trigonal ZrNbCAs [#164] (-1.2% biaxial strain in the (10-10) plane) was studied in DFT (PBEsol), where its average volume per atom equals 14.8 Å^3/atom.
Within TASK, tetragonal Sc3CoIn2 [#123] (at 5 GPa) is found to have a total magnetic moment per atom of 0.04 μ_B/atom.
monoclinic Rb2PuO2Cl4 [#12] (+1.6% biaxial strain in the (001) plane) was studied in r2SCANh, where its total magnetic moment per atom equals 0.22 μ_B/atom.
hexagonal LuCo3CuC [#191] (+0.8% uniaxial strain along [0001]) was studied in r2SCAN meta-GGA, where its average volume per atom equals 11.7 Å^3/atom.
Measurements on NdGaO3 (Pnma) find an ordered moment of 1.1 μB (for Nd, roughly, below about 1 K, by neutron diffraction, on a powder). NdGaO3 [Pnma] (+1% biaxial strain in the (001) plane) was studied in DFT (PBEsol), where its maximum atom-resolved spin moment equals 2.831 μB, its strain energy equals 1.612 meV/atom and its average in-plane stress (tensile positive) equals 2.512 GPa.
monoclinic Zn3Bi2S2Cl8 [#12] was studied in rev-vdW-DF2+U, where its CBM effective mass equals 0.75 m_0.
monoclinic C7H5P [#7] was studied in DFT-LDA (remark: doubtful: it includes the strain energy of another functional's geometry), where its formation enthalpy equals 0.26 eV per atom.
Within HSE06 hybrid DFT, trigonal Ac2NOCl [#156] is found to have a calculated bandgap energy of 2.80 eV.
Within r2SCAN+D3(BJ), C2H6Br2SSe [P21/c] is found to have a calculated bandgap energy of 2.54 eV.
AlB4As5 [Imm2] was studied in BEEF-vdW, where its orientationally averaged effective hole mass (harmonic average) equals 0.280 m_0.
monoclinic BaGe3Te4 [#6] was studied in DFT-LDA, where its orientationally averaged effective hole mass (harmonic average) equals 0.426 m_0.
Bi2OS2 [P4/nmm] was studied in HSE06+D3, where its average volume per atom equals 21.6 Å^3/atom.